sinoite (Si₂N₂O), under uniaxial strain of +2% in the [001] direction by PBEsol+D3 → energy relative to the unstrained structure 4.089 meV per atom, uniaxial stress (+ tensile, − compressive) 5.901 GPa
orthorhombic In₂Sb₂PAs₃ in #25 by DFT-PBE → calculated Eg 0.00 eV
trigonal ScCu₂GaO₄ in #164 by DFT-PBEsol (remark: doubtful) → directional harmonic mean hole mass ⟨1/mh*⟩⁻¹ 1.372 m0
MgCuPCl in P4/mmm by PET-OMat-S (machine-learned potential) → cell volume per atom 17.7 A^3/atom
tetragonal SrFeNC₂ in #123 by DFT-PBE (remark: doubtful) → unit cell dimension c 4.737 Å
L10 FePt by SevenNet-l3i5 (machine-learned potential) → cell volume per atom 14.1 A^3/atom; vs expt.: volume = 13.70 Å³/atom (diffraction)
monoclinic WSSe in #8, (100) in-plane biaxial strain of +0.8% by DFT (LDA) → calculated lowest direct bandgap 1.306 eV; vs expt.: WSSe (alloy, P63/mmc): optical gap = 1.77 eV (1 layer, micro-photoluminescence peak)
Sn2GeSi in P-4m2, -1.5% biaxial strain in the (001) plane, other dimensions held by DFT-PBEsol (remark: doubtful: the k-mesh, or the interpolation on it, may be too coarse; without LO-TO splitting) → top zone-centre optical mode 346 cm⁻¹
WMo3S5Se3 in Pm, +3% uniaxial strain along [010], other dimensions held by PBE+D3(BJ) (remark: without LO-TO splitting) → top zone-centre optical mode 431 cm⁻¹
VS in Cmcm by DFT-r2SCAN (remark: doubtful: a missing or small moment may come from starting with too little spin, or none) → cell volume per atom 13.2 A^3/atom; vs expt.: VS (P63/mmc): volume = 14.21 Å³/atom (diffraction)
c-BP by PBE+D4 → electron effective mass 0.31 m0; vs expt.: electron mass = 0.67 m_e (zincblende, 300 K)
W₂TiS₅Se, two-dimensional crystal by DFT-PBE (remark: doubtful) → ionization energy 5.87 eV